Q: What does r2SCAN give for orthorhombic Sn3Ir2Fe (Cmmm, no. 65)?
A: The net spin moment is 0.39 Bohr magnetons per atom.

Task: estimate the HSE06@PBE result for rhombohedral AlGaN2 (R3m, no. 160).
Answer: theoretical minimum direct band gap 4.016 eV

Q: What does PBE give for trigonal HfSrBr2 (P-3m1, no. 164)?
A: The density of states N(E) averaged over approximately EF ± 0.2 eV is 0.463 states/eV per atom and the average band velocity magnitude at EF is 3.132 10⁵ m/s.

Task: estimate the PET-OMat-S (machine-learned potential) result for chalcopyrite SnMgAs2 (I-42d, no. 122).
Answer: min. optical phonon freq. at Γ (imag. as negative) 61.29 1/cm

Q: What does PET-OMat-S (machine-learned potential) give for trigonal Ba2SiVS6 (P-3m1, no. 164) (remark: without LO-TO splitting)?
A: The highest Γ-point phonon frequency is 403 1/cm.

Task: estimate the PBE result for Ge2CO6 (C222) (on the lattice of Si2CO6) (remark: doubtful).
Answer: harmonic average of the effective mass of holes over crystal directions 3.011 m₀

Task: estimate the LDA result for monoclinic HfSi2N4 (Pm, no. 6) (uniaxial [010] strain of -1%).
Answer: unit-cell parameter a 7.707 Å, b-axis length 3.013 Å, cell length c 7.779 Å, mass per unit volume 5.857 g/cm^3, mean NN distance 1.778 Å and d_min(Si–first shell) 1.699 Å

Experimentally, SiC (P63mc) has a volume of 10.34 Å³/atom (diffraction).
Task: estimate the LDA result for 2H-SiC (P6_3mc, no. 186).
Answer: average volume per atom 10.1 Å3/atom

Task: estimate the HSE06@PBE result for trigonal SnSiO4 (P-3m1, no. 164).
Answer: theoretical minimum direct band gap 3.718 eV

Task: estimate the PBE result for NaLaTi2O6 (I-42m) (+1.2% biaxial strain in the (100) plane).
Answer: average volume per atom 12.0 Å3/atom

Experimentally, unstrained MoB2 (hexagonal, P6/mmm) has a density of 7.8 g/cm³.
Task: estimate the PBEsol result for hexagonal MoB2 (P6_3/mmc, no. 194) (+4.5% isotropic strain within the (11-20) plane).
Answer: unit-cell parameter a 2.988 Å, cell length c 8.043 Å, mass per unit volume 6.500 g/cm^3, mean NN distance 1.984 Å, d_min(Mo–first shell) 2.334 Å and longest Mo bond length in the first coordination shell 2.408 Å

Task: estimate the rigid-ion Morse (force field) result for trigonal ZnCoO2 (P3m1, no. 156) (remark: not the ground state).
Answer: VRH shear modulus G 36.15 GPa, Young's modulus (Voigt–Reuss–Hill average) 99.45 GPa, elastic stiffness constant C11 190.8 GPa, elastic stiffness constant C12 123.3 GPa, elastic stiffness constant C13 107.5 GPa and elastic stiffness constant C33 154.3 GPa

Task: estimate the PBE result for tetragonal AgNaO (I4/mmm, no. 139) (uniaxial [001] strain of +2%).
Answer: low-frequency dielectric constant 6.7

Task: estimate the r2SCAN result for trigonal AlIn2Sb2As (P3m1, no. 156) ((0001)-plane biaxial strain: +2.4%, cell clamped out of plane).
Answer: total energy per atom referenced to zero strain 13.08 meV/atom and mean in-plane normal stress in the tension-positive convention 2.675 GPa

Task: estimate the TPSS result for monoclinic Cu3Mn2 (C2/m, no. 12) (+3% isotropic strain within the (001) plane).
Answer: net spin moment 1.38 Bohr magnetons per atom

Task: estimate the SevenNet-0 (machine-learned potential) result for orthorhombic Co2WHfSi2 (Pmc2_1, no. 26).
Answer: average volume per atom 13.6 Å3/atom